- Li7NbO6 in R3, no. 146, +2% (10-10) biaxial strain: DFT-PBEsol theoretical band-gap energy 3.79 eV
- alpha-MoO3: rev-vdW-DF2 ΔE_f -2.08 eV per atom; vs experiment: formation enthalpy -756.1 kJ/mol (298 K)
- BiSc3Se2Te4, freestanding sheet: DFT-HSE06 (remark: doubtful) conduction band minimum below the vacuum level 4.75 eV
- Ba2CoSi3 in Fddd, no. 70: DFT-PBE a-axis length 8.266 Å, lattice parameter b 14.33 Å, lattice parameter c 20.20 Å
- K2AgFeH6 in P4/mmm, no. 123: DFT-PBE net magnetic moment μ 0.22 μ_B/atom
- Sn2GeSe3 in P-3m1, no. 164: AM05 mean atomic volume 25.3 Å³ per atom
- Ni4MgSn in P-6m2, no. 187, under an applied pressure of 10 GPa: rSCAN density of states N(E) averaged over approximately E_F ± 0.2 eV 0.577 states/eV per atom
- NaTlSb2Se4 in C2/m, no. 12: PET-OMAD-S (machine-learned potential) polycrystalline shear modulus in the Voigt-Reuss-Hill approximation 19.74 GPa, Hill-averaged Young's modulus 50.55 GPa, ν (Hill average) 0.280, longitudinal sound velocity v_l (polycrystalline) 3.239 km s⁻¹, aggregate shear-wave velocity V_S 1.789 km s⁻¹, Debye characteristic temperature from elastic data 199.1 K
- Mn2PI in R-3m, no. 166: MACE-MPA-0 (machine-learned potential) ΔE_f -0.20 eV per atom
- FeCo3Ni8O16 in R3m, no. 160: DFT-r2SCAN net magnetic moment μ 0.18 μ_B/atom
- ScFeB4 in Pbam, no. 55: DFT-PBE net magnetic moment μ 0.00 μ_B/atom
- cinnabar HgTe in P3121, on the lattice of CdTe: GW (G₀W₀@PBE) theoretical band-gap energy 0.65 eV; vs experiment: unstrained HgTe (zincblende, F-43m): band gap 0.0 eV (298 K, zero-gap, direct)
- LiLaZn4Ge4 in P4mm, no. 99, uniaxially strained by +3% along [110]: RPBE theoretical band-gap energy 0.00 eV
- Mg14ZnAl in Amm2, no. 38: DFT-PBE a-axis length 10.11 Å, lattice parameter b 6.325 Å, lattice parameter c 10.91 Å, mass per unit volume 2.060 g/cm3, avg. NN distance r_NN 3.062 Å
- tetragonal PbTiO3 in P4mm: DFT-r2SCAN a-axis length 3.867 Å, lattice parameter c 4.363 Å, mass per unit volume 7.714 g/cm3, avg. NN distance r_NN 1.994 Å, minimum first-shell distance around O 1.761 Å, longest O–neighbour distance in the first coordination sphere 1.977 Å; vs experiment: a = 3.902, c = 4.156 Å (tetragonal perovskite, single crystal, 298 K, neutron diffraction), density 7.999 g/cm³ (tetragonal, single crystal)
- TiMoTe4 in P21/m, no. 11, -1.5% (001) biaxial strain: PBE+D3(BJ) mean atomic volume 24.6 Å³ per atom
- WMoO6, sheet: DFT-PBEsol (remark: doubtful) conduction band minimum below the vacuum level 7.08 eV
- Na3LiS4 in P3m1, no. 156, -2% (0001) biaxial strain: DFT-PBEsol a-axis length 4.258 Å, lattice parameter c 20.08 Å, mass per unit volume 2.151 g/cm3, avg. NN distance r_NN 2.465 Å, minimum first-shell distance around Na 2.686 Å, longest Na–neighbour distance in the first coordination sphere 2.875 Å
- ZrTiO4 in P21/m, no. 11, under an applied pressure of 10 GPa: DFT-PBE mean atomic volume 10.4 Å³ per atom
- B20 RuSi, under an applied pressure of 3 GPa: PBEsol0 (remark: doubtful: the step to a band edge, which was taken from another method's bands, may not hold here) theoretical min. direct gap 1.471 eV; vs experiment: RuSi (P213) at ambient pressure: band gap 0.31 eV (activated resistivity)
- Nb8AsP7 in C2, no. 5, +1.5% [100]/[010] shear strain: DFT-PBE ΔE vs. the undeformed cell 1.139 meV atom⁻¹, shear stress τ 1.472 GPa
- CdZn3O4 in P3m1, no. 156, +4.5% axial strain along [0001] at fixed cross-section: PET-OMAD-S+D3(BJ) (machine-learned potential) frequency of the lowest Γ-point optical mode (negative values denote imaginary frequencies) 49.92 cm-1
- GaAsP2, freestanding sheet, uniaxially strained by -0.75% along a shortest lattice vector: DFT-PBEsol ΔE vs. the undeformed cell 0.438 meV atom⁻¹, 2D uniaxial stress σ (positive in tension) -0.590 N/m
- BaPb2Zr3O9 in Amm2, no. 38: MACE-MPA-0 (machine-learned potential) mean atomic volume 15.3 Å³ per atom